With PBEsol, we obtain for LiPd2Sb [Fm-3m] an incompressibility of 124 GPa.

With PBEsol, we obtain for chalcopyrite CuGaSe2 [I-42d] a computed Eg of 0.00 eV. In experiments on CuGaSe2 (I-42d), the band gap is 1.73 eV (chalcopyrite, low temperature).

With PBEsol, we obtain for ScAlO3 [R32] a computed Eg of 4.19 eV.

Calculations on double perovskite Ba2MnWO6 [Fm-3m] with PBE+U yield a maximum local spin moment of 4.600 Bohr magnetons. When Ba2MnWO6 (Fm-3m) is measured, the ordered moment is 4.5 μB (cubic double perovskite, for Mn, 2 K, neutron powder diffraction).

With MEAM (force field), we obtain for PdCo3 [R-3m] (-2.25% biaxial strain in the (0001) plane) an atomic volume of 11.8 Å³ per atom.

With MACE-MPA-0 (machine-learned potential), we obtain for alpha-LiGaO2 (remark: without LO-TO splitting) a highest Γ-point phonon frequency of 555 cm⁻¹.

With PBE, we obtain for Co3RuGeSi3 [R3] a N(E) within ~0.2 eV of EF of 0.565 states/eV per atom, a degree of spin polarisation around EF of -53.45 % and a maximum local spin moment of 0.310 Bohr magnetons.

With PBEsol, we obtain for Cd4SnSe5 [I4/mmm] an atomic volume of 23.1 Å³ per atom.

Calculations on Ta2MoReS8 [Cm] (+1.2% (100) biaxial strain) with PBEsol (remark: doubtful) yield a N(E) within ~0.4 eV of EF of 0.235 states/eV per atom.

With PBE, we obtain for BaFe3NiC [P6/mmm] an a of 5.350 Å and a c-axis lattice parameter of 6.744 Å.

Calculations on CuZnO2 [Pmc21] with PBE yield a N(E) within ~0.2 eV of EF of 0.731 states/eV per atom, a degree of spin polarisation around EF of -70.92 % and a maximum local spin moment of 0.565 Bohr magnetons.

Calculations on LaYO3 [P3m1] with PBE yield a lowest zone-center optical phonon frequency (negative if imaginary) of 112.7 cm⁻¹, a mean high-frequency relative permittivity of 4.610 and a directionally averaged long-wavelength refractive index of 2.147.